DFT results

Compound & Symmetry & System & Theory & Remark & Result & observed \\
\hline
scandium orthoaluminate (ScAlO$_{3}$) & #155 & +1.5% isotropic strain within the (11$\bar{2}$0) plane & GGA-PBEsol & - & a 5.107 Å; lattice parameter c 13.77 Å; density 3.894 g cm⁻³; average nearest-neighbour interatomic distance 1.959 Å; minimum distance from O to its nearest neighbors 1.904 Å; distance from O to its farthest first-shell neighbor 2.026 Å & unstrained ScAlO3 (perovskite, Pnma): density 4.28 g/cm³ \\
WVGe$_{2}$Si$_{2}$ & #123 & +2% isotropic strain within the (001) plane & r²SCAN & - & a 3.297 Å; lattice parameter c 7.898 Å; density 8.435 g cm⁻³; average nearest-neighbour interatomic distance 2.557 Å; minimum distance from Ge to its nearest neighbors 2.583 Å; distance from Ge to its farthest first-shell neighbor 2.732 Å & - \\
layered perovskite dirubidium manganese tetrafluoride & - & - & GGA-PBEsol & - & largest atomic spin magnetic moment 4.487 μ_B & - \\
alpha-gallium mononitride & - & - & vdW-DF-C09 & without LO-TO splitting & highest phonon wavenumber at q = 0 (without LO–TO splitting) 665 cm⁻¹ & highest zone-centre phonon 692 cm⁻¹ (300 K, inelastic x-ray scattering) \\
Ga$_{2}$InP$_{3}$ & #156 & - & PBEsol+D3(BJ) & doubtful: it includes the strain energy of another functional's geometry & E$_{form}$ -0.3 eV per atom & - \\
AuInO & #67 & external pressure of 6 GPa & r²SCAN & - & N(E) within ~0.2 eV of E$_{F}$ 0.089 states/eV per atom & - \\
Pd$_{2}$Ca$_{2}$Ge & #43 & +0.5% isotropic strain within the (100) plane & CHGNet 0.3.0 (machine-learned potential) & - & E$_{strain}$ 0.159 meV/atom; average in-plane stress (tensile positive) 0.227 GPa & - \\
2H-carborundum & - & +2% biaxial strain in (0001), no Poisson relaxation & GW (G0W0 from PBE) & - & calculated minimum vertical band gap 4.719 eV & unstrained SiC (3C, F-43m): smallest direct gap 6.0 eV (298 K) \\
SnGe4SeTe4 & R3m & +0.75% uniaxial strain along [0001] & GGA-PBE & - & calculated E$_{g}$ 0.5 eV & - \\
TiGeSi$_{2}$N$_{4}$O$_{2}$ & #1 & uniaxial strain ε = -1% along [010] & GGA-PBEsol & - & E$_{strain}$ 0.699 meV/atom; σ (uniaxial, tension positive) -1.370 GPa & - \\
Ga5AlSb6 & P3m1 & at 1.5 GPa & r²SCAN & - & a 4.309 Å; lattice parameter c 21.06 Å; density 5.425 g cm⁻³; average nearest-neighbour interatomic distance 2.632 Å; minimum distance from Sb to its nearest neighbors 2.629 Å; distance from Sb to its farthest first-shell neighbor 2.653 Å & - \\
PbSnCaCl$_{6}$ & #149 & -2.4% isotropic strain within the (0001) plane & HSE06@PBE & - & calculated E$_{g}$ 3.9 eV & - \\